According to GGA-PBEsol, ScPtCo2 (P4/mmm) (at 10 GPa) (remark: doubtful: it relaxed to a cell whose proportions differ from the given one's by over 8%; without LO-TO splitting) has a top optical phonon of 310 cm-1.
According to HSEsol, Sn2Li2BrCl5 (P1) has a theoretical band gap of 4.24 eV.
According to GFN1-xTB (tight binding), Ga2Al2SbAs3 (Pmm2) (+0.75% biaxial strain in the (001) plane) (remark: without LO-TO splitting) has a top optical phonon of 352 cm-1.
According to HSE, GaRh2Mn (Fm-3m) (+1.5% uniaxial strain along [001]) has a net moment of 1.20 μB/atom.
According to PBEsol+U, TbNaO2 (I4_1/amd) has a theoretical band gap of 3.79 eV.
At the r²SCAN level, WTa2O8 (Cm) (remark: without LO-TO splitting) shows a top optical phonon of 998 cm-1.
At the rev-vdW-DF2 level, Li (Im-3m) shows a density of states within about 0.4 eV of the Fermi level of 0.488 states/eV per atom.
At the GGA-PBEsol level, NbW3 (Ama2) shows a bulk modulus of 280 GPa.
At the PET-OMAD-S (machine-learned potential) level, Hg4Cd2Se3S3 (P1) shows a lowest optical phonon at the zone centre (negative if imaginary) of 20.38 cm⁻¹.
According to DSH, LiVN2 (I-42d) has a theoretical band gap of 2.50 eV.
According to GGA-PBEsol, VMoB4 (Immm) has a longitudinal speed of sound in a polycrystal of 9.513 km/s, a transverse speed of sound in a polycrystal of 5.618 km/s and an elastic Debye temperature of 920.0 K.
At the rev-vdW-DF2 level, ordered Hf0.5Ti0.5O2 (I4_1md) (+2.4% uniaxial strain along [001]) shows an energy relative to the unstrained cell of 7.476 meV/atom and a uniaxial stress, positive in tension of 8.693 GPa.
According to r2SCAN+D3(BJ), GaYSc2N4 (R3m) has a volume of 11.5 Å³/atom.
According to DFT-LDA, SnB2TiS6 (R-3) (-0.5% biaxial strain in the (0001) plane) has a lowest optical phonon at the zone centre (negative if imaginary) of 40.40 cm⁻¹.
According to HSE, Na2ZnSiSe4 (I-42m) has a theoretical smallest direct gap of 3.046 eV.
At the CHGNet 0.3.0 (machine-learned potential) level, anatase (TiO2) (+4.5% shear strain between [001] and [100]) shows an energy relative to the unstrained cell of 2.246 meV/atom and a shear stress of 1.379 GPa.
At the DFT-LDA level, CuHfGe (P6_3mc) (on the lattice of HfCuSn) shows a density of states within about 0.2 eV of the Fermi level of 0.387 states/eV per atom.
At the r²SCAN level, CO2 (C2) (-2% biaxial strain in the (001) plane) shows a static permittivity of 5.2. When unstrained CO2 (Pa-3) is measured, the static permittivity is 2.12 (polycrystal, 96% dense, time-domain reflectometry).
According to rev-vdW-DF2, Mo2Si3C5 (R3m) has a theoretical band gap of 0.00 eV.
At the r²SCAN level, MgCaC4 (Cmmm) shows a mean electronic relative permittivity of 3.639 and a long-wavelength refractive index (mean over directions) of 1.908.
At the PET-OMat-S (machine-learned potential) level, Al4Ti5Y (P4/mmm) shows a volume of 17.6 Å³/atom.
According to DD-r2SCANH, Li4Cs4Te3Se (I4mm) has a theoretical band gap of 3.94 eV.
At the MACE-MPA-0 (machine-learned potential) level, Al2Cd2O5 (R3m) shows an energy of formation of -2.07 eV/atom.
According to r²SCAN, Pt3ZnY2 (R-3m) (on the lattice of Y2ZnNi3) has a density of states within about 0.2 eV of the Fermi level of 0.461 states/eV per atom.